Calculated properties

1. Cs₃Bi₂Br₉ perovskite, geometry optimized at the r²SCAN+rVV10 level: HSE06 with spin-orbit coupling computed smallest direct band-gap energy Eg,dir 2.40 eV; vs expt.: optical gap = 2.58 eV (layered vacancy-ordered triple perovskite, powder, 300 K, diffuse reflectance)
2. orthorhombic Rh₂Si (Pnma, orthorhombic): PET-OMATPES (a learned potential that was trained on r²SCAN), at its own relaxed structure and not DFT's E_form -0.74 eV per atom
3. MoSi2-type Hf₂Cu: PBE0 unit-cell edge length a 3.175 Å, unit-cell parameter c 11.317 Å; vs expt.: a = 3.164, c = 11.153 Å (C11b)
4. perovskite EuTiO₃ (Pm3̄m, cubic): DFT (r2SCAN) E_form -3.47 eV per atom
5. rhombohedral Bi2Se3 (R-3m): vdW-DF2 vL 2.65 km/s, transverse sound velocity 1.52 km/s, Debye temperature 151 K; vs expt.: Debye temperature = 182 K (0 K)
6. delafossite CuInO2 (R-3m): HSEsol (remark: without LO-TO splitting) highest phonon wavenumber at q = 0 (without LO–TO splitting) 697 cm⁻¹; vs expt.: highest zone-centre phonon = 678 cm⁻¹ (3-layer polytype, powder, Raman)
7. orthorhombic SrSn₂Se₄ (Fdd2, orthorhombic): PBE0 (remark: it relaxed far from the starting structure) E_form -0.93 eV per atom
8. orthorhombic SrB₄O₇ (Pmn2₁, orthorhombic): DFT (r2SCAN) average volume per atom 8.4 A^3/atom; vs expt.: volume = 8.37 Å³/atom (diffraction)
9. rhombohedral Tl₃AsSe₃ (R3m, rhombohedral): PBE0 polycrystalline shear modulus G 4.10 GPa, Young's modulus of a randomly oriented polycrystal 11.2 GPa, polycrystalline Poisson's ratio ν 0.369, second-order elastic constant C11 20.2 GPa, second-order elastic constant C12 11.2 GPa, second-order elastic constant C13 11.8 GPa; vs expt.: C11 = 33.9 GPa (acoustic velocity)
10. rock-salt SrTe (Fm3̄m, cubic): AM05 unit-cell edge length a 6.644 Å; vs expt.: a = 6.659 Å (rock-salt (B1))
11. magnetite (Fe₃O₄): RPBE unit-cell edge length a 8.482 Å; vs expt.: a = 8.39 Å (spinel, 293 K)
12. monoclinic B₄C (Cm, monoclinic): HSEsol computed energy band gap 3.76 eV; vs expt.: B4C (R-3m): band gap = 2.09 eV (boron carbide, exact stoichiometry not stated; later revised value)
13. sphalerite ZnSe: r²SCAN+D3 clamped-ion dielectric permittivity ε(∞) 6.39; vs expt.: electronic permittivity = 5.9 (cubic)
14. orthorhombic Ba₂SmInSe₅ (Cmc2₁, orthorhombic): HSEsol unit-cell edge length a 4.269 Å, length of lattice vector b 18.792 Å, unit-cell parameter c 13.236 Å; vs expt.: a = 4.287, b = 18.805, c = 13.25 Å (153 K, diffraction, on the paper's own axes)
15. magnesite (MgCO3) (R-3c): optB86b-vdW second-order elastic constant C33 150 GPa, second-order elastic constant C44 56.2 GPa, second-order elastic constant C66 91.5 GPa; vs expt.: C33 = 156 GPa (magnesite, 298 K), C44 = 54.8 GPa (magnesite, 298 K), C66 = 93 GPa (Brillouin scattering)
16. orthorhombic AgIO₃ (Pca2₁, orthorhombic), geometry optimized at the r²SCAN+rVV10 level: r²SCANh computed smallest direct band-gap energy Eg,dir 3.60 eV; vs expt.: band gap = 3.4 eV (approximate value)
17. zinc-blende CdS: r²SCAN0 Debye temperature 224 K; vs expt.: CdS (wurtzite, P63mc): Debye temperature = 219.32 K (from elastic constants)
18. orthorhombic Ba₂In₂Se₅ (Pbca, orthorhombic): B3LYP computed smallest direct band-gap energy Eg,dir 2.55 eV
19. layered perovskite Sr₂RuO₄ (I4/mmm, tetragonal): revPBE average volume per atom 14.2 A^3/atom; vs expt.: volume = 13.63 Å³/atom (295 K, diffraction)
20. rock-salt RbCl (Fm-3m): PBE+D3 ε(0) 5.1; vs expt.: static permittivity = 5.2 (NaCl type)
21. Rh2S3 (Pbcn): r²SCAN0 unit-cell edge length a 8.448 Å, length of lattice vector b 5.959 Å, unit-cell parameter c 6.131 Å; vs expt.: a = 8.462, b = 5.985, c = 6.138 Å (diffraction, on the paper's own axes)
22. Ti5Si3 (P63/mcm): DFT-PBE E_form -0.77 eV per atom; vs expt.: formation enthalpy = -590 kJ/mol (direct reaction calorimetry)
23. Na2Te (Fm-3m): PET-OMat (a learned potential that was trained on PBE), at its own relaxed structure and not DFT's E_form -0.95 eV per atom; vs expt.: formation enthalpy = -351.3 kJ/mol (298 K)
24. geikielite (MgTiO₃) (R3̄, rhombohedral): revPBE unit-cell edge length a 5.129 Å, unit-cell parameter c 14.160 Å; vs expt.: a = 5.054, c = 13.905 Å (geikielite, powder, 298 K, after cooling from 890 C, X-ray diffraction)